| Crystal | Symmetry | Functional | net magnetization [Bohr magnetons per atom] | observed |
|---|---|---|---|---|
| europium diselenide (EuSe2) | Immm | OFR2 | 2.00 | EuSe2 (tetragonal, I4/mcm): saturation moment per atom = 2.333 μB (single crystal, in a saturating field, 2 K, isothermal magnetisation) |